| Formula | Space group | Case | measured | Method | Remark | Result |
|---|---|---|---|---|---|---|
| hafnia (HfO2) | P4_2/nmc, No. 137 | F atom occupying an O lattice site, 6.25% F | HfO2 (phase not stated): band gap 6.0 eV (gate dielectric) | PBE | - | calculated largest eigenvalue gap in the neighborhood of the Fermi level 4.514 eV; calculated HOMO-LUMO energy gap ΔEHL 0.000 eV |
| MgZn7O8 | Amm2, No. 38 | Ag atom occupying a Zn lattice site (site 3 of 4), 1 in 14 | - | revPBE | - | total spin magnetic moment of the cell 1 Bohr magnetons; maximum site-projected spin moment 0.286 Bohr magnetons |
| (001) β-cobalt surface | - | 10.4 Å film | Co (fcc, Fm-3m): work function 5 eV | PW91 | - | work function Φ 4.3 eV |
| cotunnite-type CaH2 | Pnma | Sc substituting for Ca, 1 in 8 | - | r2SCAN | - | energy of substitution 1.1 eV |
| (111) diamond-cubic germanium surface | - | 13.3 Å film, hydrogen-capped | - | r2SCAN | - | calculated Eg (direct) 0.507 eV |
| (11-20) TaSiC2 surface | R3m, No. 160 | 8.0 Å film | - | r2SCAN | - | near-Fermi-level density of states (DOS, window half-width ≈ 0.2 eV) 0.221 states/eV per atom |
| (11-20) CdHgSTe surface | R3m, No. 160 | 8.7 Å film | - | LDA | - | electron affinity 4.5 eV |
| (100) HfSnO4 surface | Cmmm, No. 65 | 13.6 Å film | - | PBE | - | E_vac − E_VBM 7.5 eV |
| ScGaO3 | Pnma | (100) surface, 8.1 Å film | - | PBE | - | surface energy γ 1.3 J/m² |
| diyttrium carbide (Y2C) | - | (11-20) film, about 7 Å thick, with La for the outermost Y | - | HSE06 | - | work function Φ 2.3 eV |
| In2Ga2SeS3 | - | sheet | - | PBEsol | - | average nearest-neighbor distance 2.451 Å; vertical distance between the top and bottom atoms 5.078 Å; a-axis length 3.738 Å; cell length b 6.467 Å; mean nearest-neighbour (NN) distance of sulfur for a coordination number of 3 2.423 Å; mean nearest-neighbour (NN) distance of selenium for a coordination number of 3 2.591 Å |
| (100) Ga3PAs2 surface | Pmn2_1, No. 31 | 4.0 Å film | - | PBEsol | - | E_vac − E_VBM 5.3 eV |
| CdGa2GeN4 | I-4, No. 82 | neutral antisite Ge on the Cd sublattice, 32-atom cell, from the pure elements | - | PBEsol | - | defect formation enthalpy ΔHf 1.7 eV |
| cadmium(II) chloride (CdCl2) | - | neutral Cl vacancy in a sheet, under +0.8% of biaxial strain in its plane, 36-atom cell | - | HSEsol | - | calculated largest eigenvalue gap in the neighborhood of the Fermi level 3.307 eV; calculated HOMO-LUMO energy gap ΔEHL 1.085 eV; total spin magnetic moment of the cell 1 Bohr magnetons; maximum site-projected spin moment 0.071 Bohr magnetons |
| WMoSe4 | Pmma, No. 51 | neutral antisite Mo on the Se sublattice (next to 2 Mo and 1 W), 24-atom cell, from the pure elements | - | rVV10 | - | defect formation enthalpy ΔHf 4.7 eV |
| InSb | - | (10-10) film, about 12 Å thick, with Bi for the outermost Sb | - | PBE+D3 | - | electron affinity 3.6 eV |
| GeSb2Te4 | R3m | sheet, 1 layer | - | LDA | - | formation energy per atom -0.1 eV/atom |
| bismuth niobate (BiNbO4) | P2/c, No. 13 | - | BiNbO4 (P-1): volume 13.55 Å³/atom (diffraction) | MACE-MPA-0+D3(BJ) (machine-learned potential) | - | mean atomic volume 13 Å³ per atom |
| Zr2S2SeTe | Pm | - | - | LDA | doubtful | near-Fermi-level density of states (DOS, window half-width ≈ 0.2 eV) 0.139 states/eV per atom |
| GeSiS3O | P1 | - | - | PBEsol | doubtful | electron effective mass 0.87 m_0 |
| (11-20) Co2PBr surface | P-6m2, No. 187 | 9.8 Å film | - | PBE | - | surface energy γ 0.5 J/m² |
| (11-20) MgZnSSe surface | P3m1, No. 156 | 6.1 Å film | - | RPBE | - | electron affinity 3.2 eV |
| (001) monoclinic GaAlO3 surface | C2/m, No. 12 | 11.1 Å film | - | PBEsol | - | electron affinity 4.8 eV |
| In3GaP4 | Amm2, No. 38 | Sn atom occupying a Ga lattice site, under -0.75% of biaxial strain in the (001) plane, 1 in 4 | - | PBEsol | - | energy of substitution 1.2 eV |
| Sn5PbS4Se2 | Amm2, No. 38 | - | - | PBE | - | reciprocal of the direction-averaged inverse hole effective mass 0.125 m_0 |
| (110) Heusler LiPd2Ga surface | - | 10.5 Å film | - | LDA | - | near-Fermi-level density of states (DOS, window half-width ≈ 0.2 eV) 0.354 states/eV per atom |
| chalcopyrite CuInSe2 | I-42d | (110) surface, 8.3 Å film | CuInSe2 (I-42d): ionisation energy 5.65 eV (single crystal, (011) face, photoelectron spectroscopy) | HSE06 | - | E_vac − E_VBM 5.7 eV |
| HfTiSe2Te2 | Pm, No. 6 | sheet, 1 layer | - | PET-MAD-S 1.6 (machine-learned potential) | doubtful: it includes the strain energy of another functional's geometry | formation energy per atom -1.1 eV/atom |
| Ga3Al2AsSb4 | Imm2, No. 44 | - | - | PBEsol | - | wavenumber of the lowest-lying optical phonon at the Brillouin zone centre (negative if imaginary) 44.99 cm⁻¹ |
| FeSi-type manganese monosilicide | - | - | volume 11.82 Å³/atom (diffraction) | PBE | - | mean atomic volume 12 Å³ per atom |
| LaYSb2 | R-3m | (11-20) surface, 6.8 Å film | - | PBE | - | work function Φ 3.7 eV |
| TaNbW2 | P2/m, No. 10 | - | - | PBEsol | - | near-Fermi-level density of states (DOS, window half-width ≈ 0.4 eV) 0.683 states/eV per atom; shear modulus (VRH average) 83.52 GPa; polycrystalline Young's modulus (Hill) 226.1 GPa; νH 0.353 |